First-principles data

crystal; space group; case; method; remark; result; experimental value
rhombohedral yttrium cobaltite (112̄0); R3̄c; 10.6 Å film; DFT-PBE; -; E_vac − E_CBM 4.80 eV; -
rhombohedral ScSbSe₂Te; R3m; two-dimensional crystal, 3 layers; PBE+D3(BJ); -; cleavage energy 0.59 J m-2; -
cubic Li₂AgSn; F4̄3m; palladium dopant on a silver site, 1 in 8; DFT-PBE; -; energy of substitution -0.74 eV; -
rhombohedral Cd₂InGa₃O₈; R3̄m; -; MACE-MPA-0+D3(BJ) (machine-learned potential); -; formation energy -1.80 eV atom⁻¹; -
monoclinic Ti₂BC (100); P2₁/m; 4.4 Å film; DFT-PBE; doubtful: it includes the strain energy of another functional's geometry; surface energy σ 1.64 J m-2; -
monoclinic Sc₂TiSiO₇ (010); Cm; 13.0 Å film; PW91; -; computed minimum direct energy gap 3.839 eV; -
CuAlH4; Cmmm; -; PBE+D3(BJ); -; N(E) within ~0.2 eV of EF 0.019 states/eV per atom; -
Sn3SeTe2; P-3m1; (10-10) surface, 11.3 Å film; DFT (LDA); doubtful: it includes the strain energy of another functional's geometry; surface energy σ 0.50 J m-2; -
AuAlGa; F-43m; (110) surface, 8.5 Å film; DFT-PBEsol; -; workfunction 4.69 eV; -
zinc-blende ZnSe; F-43m; (110) surface, 6.1 Å film; DFT (LDA); -; E_vac − E_CBM 4.19 eV; electron affinity 4.12 eV ((110) face, photoemission ionisation energy minus band gap)
tetragonal NaAgSc₂Se₄; P4/mmm; -; PET-MAD-S 1.6 (machine-learned potential); -; bulk modulus 81 GPa; -
BaSrTiSnO6; I-4; -; DFT-PBEsol; -; effective mass of electrons 0.55 m_e; -
Sn₂Pt₂S₄TeSe₃; -; two-dimensional crystal; HSEsol; doubtful; ionisation energy 5.74 eV; -
rhombohedral silicon; R3̄m; neutral oxygen interstitial defect, under -2% of biaxial strain in the (111) plane, 32-atom cell, from the pure elements; DFT-PBEsol; -; energy of formation -2.62 eV; -
trigonal In₅GaN₆ (101̄0); P31m; 10.4 Å film; r2SCAN+D3(BJ); doubtful: it includes the strain energy of another functional's geometry; surface energy σ 1.75 J m-2; -
monoclinic SnPtS₂Se₂; P2/m; two-dimensional crystal, 1 layer; DFT (LDA); -; ionisation energy 5.57 eV; -
NaCrSe2; R-3m; -; r2SCAN+rVV10; -; "computed width of the largest electronic gap close to EF 1.084 eV; computed HOMO-LUMO energy gap ΔEHL 1.084 eV"; -
orthorhombic VPtNi (100); Imm2; 5.3 Å film; MACE-MPA-0 (machine-learned potential); -; surface energy σ 2.18 J m-2; -
PtPdTe4; P21/c; neutral Pt vacancy, 24-atom cell, from the pure elements; optB88-vdW; doubtful: it includes the strain energy of another functional's geometry; energy of formation 0.38 eV; -
Sc2AlIn3N6; C2/m; -; DFT (LDA); -; avg. distance from In to its 6 NNs 2.289 Å; -
cadmium selenide; -; (110) slab, about 9 Å thick, with S for the outermost Se; DFT (LDA); -; E_vac − E_CBM 4.90 eV; -
hexagonal Li₂MgPb (0001); P6₃/mmc; 4.3 Å film; DFT-PBE; -; E_vac − E_CBM 2.34 eV; -
rhombohedral ScAlCTe; R3m; neutral hydrogen interstitial defect, 28-atom cell; TPSS; -; "computed width of the largest electronic gap close to EF 0.585 eV; computed HOMO-LUMO energy gap ΔEHL 0.000 eV"; -
ZrTi3Si8; Cm; neutral Si-on-Ti antisite (site 1 of 2), 24-atom cell, from the pure elements; LAK; doubtful: it includes the strain energy of another functional's geometry; energy of formation 5.15 eV; -
orthorhombic In₂Ga₂AlP₅; Imm2; -; PET-OMat-S (machine-learned potential); -; average volume per atom 23.0 A^3/atom; -
rhombohedral gallium telluride; R3m; two-dimensional crystal, 1 layer; rev-vdW-DF2; -; computed Eg 1.46 eV; GaTe (C2/m): band gap 1.67 eV (nanostructure, 4 layers, room-temperature photoluminescence peak)
orthorhombic Ta₂VCN₂; Amm2; -; MACE-MPA-0 (machine-learned potential); -; formation energy -0.70 eV atom⁻¹; -
monoclinic GeSi₂N₄; Pm; neutral silicon monovacancy (site 3 of 4), 28-atom cell; DFT-PBEsol; doubtful; "net spin magnetisation per cell 4 Bohr magnetons; largest atomic spin magnetic moment 0.607 Bohr magnetons"; -
GeSb2Te4; R3m; sheet, 1 layer; r2SCAN+rVV10; -; "mean nearest-neighbour distance 2.963 Å; thickness d from the bottommost to the topmost atom 11.09 Å; lattice parameter a 4.220 Å"; -
tetragonal BaSrSi₄ (100); I4̄m2; 6.7 Å film; vdW-DF-cx; doubtful: it includes the strain energy of another functional's geometry; surface energy σ 1.06 J m-2; -
orthorhombic HfGeTe₄; Cmc2₁; -; DFT-PBE; -; "lattice parameter a 4.021 Å; b-axis length 16.97 Å; lattice parameter c 11.07 Å; calculated density 6.695 g/cm³; mean nearest-neighbour distance 2.755 Å; closest atom–atom distance 2.711 Å"; a = 3.979, b = 15.953, c = 10.973 Å (290 K, diffraction, on the paper's own axes), density 7.35 g/cm³ (orthorhombic, 113 K, X-ray density)
tetragonal potassium tetrachloropalladate; P4/mmm; neutral chlorine monovacancy, under +0.75% of biaxial strain in the (001) plane, 28-atom cell, from the pure elements; PET-OMat-S (machine-learned potential); -; energy of formation 2.56 eV; -